{"formula": "Hf₃IrAu₂Al₃", "sg": "P6̄2m", "case": "at 4 gigapascals", "xc": "MS0", "atomic volume [Å³ per atom]": 17.1}
{"formula": "Pb₂ZnGe₂O₇", "sg": "P4̄2₁m", "case": "at 6 gigapascals", "xc": "DFT-PBEsol", "atomic volume [Å³ per atom]": 14.1}
{"formula": "Cu2SnTe3", "sg": "Cc", "case": "Cc order", "xc": "PET-OMat-S (machine-learned potential)", "atomic volume [Å³ per atom]": 29.4}
{"formula": "Ni₇Cu₃", "sg": "C2/m", "xc": "DFT-PBEsol", "atomic volume [Å³ per atom]": 10.6}
{"formula": "CrTiNbN3", "sg": "P3m1", "xc": "DFT-PBEsol", "atomic volume [Å³ per atom]": 9.4}
{"formula": "Fe₅Si₇", "sg": "I4mm", "case": "under biaxial strain of -1% in the (001) plane", "xc": "DFT-r2SCAN", "remark": "doubtful", "atomic volume [Å³ per atom]": 12.4}
{"formula": "BeHg3SeTe3", "sg": "Amm2", "xc": "DFT-r2SCAN", "atomic volume [Å³ per atom]": 30.5}
{"formula": "SrCa₆", "sg": "R3̄", "xc": "PET-OMat-S (machine-learned potential)", "atomic volume [Å³ per atom]": 43.7}
{"formula": "TiCoPtAl", "sg": "F4̄3m", "case": "-2.4% uniaxial strain parallel to [001]", "xc": "r2SCAN+rVV10", "atomic volume [Å³ per atom]": 13.8}
{"formula": "D0a MoNi₃", "case": "under biaxial strain of -2.4% in the (010) plane", "xc": "EAM (force field)", "remark": "doubtful: it relaxed to a cell whose proportions differ from the given one's by over 8%", "atomic volume [Å³ per atom]": 11.6, "observed": "unstrained MoNi3 (Pmmn): volume = 11.90 Å³/atom (diffraction)"}
{"formula": "RhCo₂Ni₈", "sg": "C2/m", "case": "under biaxial strain of -0.8% in the (010) plane", "xc": "DFT-PBEsol", "atomic volume [Å³ per atom]": 10.6}
{"formula": "Sn3ZnS4", "sg": "R-3m", "xc": "PET-MAD-S 1.6 (machine-learned potential)", "atomic volume [Å³ per atom]": 22.3}
{"formula": "VGaF3", "sg": "Pm-3m", "xc": "SevenNet-l3i5 (machine-learned potential)", "atomic volume [Å³ per atom]": 15.2}
{"formula": "K2TaAlO6", "sg": "Fm-3m", "case": "-4.5% uniaxial strain along [001]", "xc": "DFT-PBEsol", "atomic volume [Å³ per atom]": 11.6}
{"formula": "CrP₂Se₆", "sg": "R3", "case": "under biaxial strain of +1.5% in the (0001) plane", "xc": "r2SCAN+rVV10", "atomic volume [Å³ per atom]": 24.8}
{"formula": "MnFe₂PdNi₂", "sg": "Pmmm", "case": "at 1.5 gigapascals", "xc": "DFT-PBEsol", "atomic volume [Å³ per atom]": 11.5}
{"formula": "CrCo₂Ni₉", "sg": "P4/mmm", "xc": "MACE-MPA-0 (machine-learned potential)", "atomic volume [Å³ per atom]": 11.1}
{"formula": "Nb₃VS₈", "sg": "P6̄m2", "xc": "HSE06+D3(BJ)", "atomic volume [Å³ per atom]": 17.7}
{"formula": "In₂SbAs", "sg": "P6̄m2", "case": "at 2 gigapascals", "xc": "DFT-PBEsol", "atomic volume [Å³ per atom]": 24.5}
{"formula": "FePtF₆", "sg": "R3̄", "xc": "SevenNet-l3i5 (machine-learned potential)", "atomic volume [Å³ per atom]": 13.5}
{"formula": "SrRh₂SiGe", "sg": "Fmm2", "case": "ordered, space group I4mm", "xc": "DFT-r2SCAN", "atomic volume [Å³ per atom]": 18.5}
{"formula": "MnCo₃Pt₂Ni₂", "sg": "P4̄m2", "case": "at 8 gigapascals", "xc": "SevenNet-0 (machine-learned potential)", "atomic volume [Å³ per atom]": 11.7}
{"formula": "Rb₂KAs", "sg": "P6₃/mmc", "case": "under biaxial strain of +1% in the (0001) plane", "xc": "DFT-HSE06", "atomic volume [Å³ per atom]": 41.8}
{"formula": "CaLa₃Ni₂Si₂", "sg": "P1", "xc": "DFT-PBEsol", "atomic volume [Å³ per atom]": 22.9}
{"formula": "In3Al2P4As", "sg": "R3m", "xc": "SevenNet-0 (machine-learned potential)", "atomic volume [Å³ per atom]": 24.7}
{"formula": "wurtzite CuH", "case": "under biaxial strain of +1.2% in the (0001) plane", "xc": "DFT (LDA)", "atomic volume [Å³ per atom]": 7.5, "observed": "unstrained CuH (P63mc): volume = 8.36 Å³/atom (diffraction)"}
{"formula": "ScPd5As", "sg": "P4/mmm", "xc": "DFT (LDA)", "atomic volume [Å³ per atom]": 15.3}
{"formula": "tetragonal Cu₂CdGeSe₄", "case": "under biaxial strain of -1.5% in the (100) plane", "xc": "DFT-r2SCAN", "atomic volume [Å³ per atom]": 22.9}
{"formula": "ZrMnPd₆", "sg": "P4/mmm", "xc": "DFT-PBEsol", "atomic volume [Å³ per atom]": 15.0}
{"formula": "tetragonal U₃Si", "case": "under biaxial strain of +1.2% in the (100) plane", "xc": "DFT-PBEsol", "atomic volume [Å³ per atom]": 18.7, "observed": "unstrained U3Si (I4/mcm): volume = 19.77 Å³/atom (diffraction)"}
{"formula": "K4Cu2AsSb", "sg": "Amm2", "case": "-1% uniaxial strain along [100]", "xc": "DFT-r2SCAN", "atomic volume [Å³ per atom]": 30.1}
{"formula": "TaMn2Ga", "sg": "P4/mmm", "xc": "DFT-r2SCAN", "atomic volume [Å³ per atom]": 13.9}